First-principles data

At the PET-OMat-S+D3(BJ) (machine-learned potential) level, InGaAlN$_3$ [No. 8] shows a bulk modulus of 163 GPa.
At the HSEsol level, a nanosheet of Cr$_2$IBr$_5$ shows a magnetic moment of 0.75 μB/atom.
According to HSE06, lutetia [No. 115] has a calculated band gap of 2.64 eV. Measurements on Lu2O3 (Ia-3) find a band gap of 5.79 eV (optical spectra).
At the PET-OMat-S (machine-learned potential) level, Li$_3$Au [No. 225] shows a shear modulus (Hill average) of 9.56 GPa, a Young's modulus (Hill average) of 26.25 GPa, an elastic constant C11 of 36.34 GPa, an elastic constant C12 of 33.74 GPa, an elastic constant C44 of 25.94 GPa and a Poisson's ratio (Hill average) of 0.374.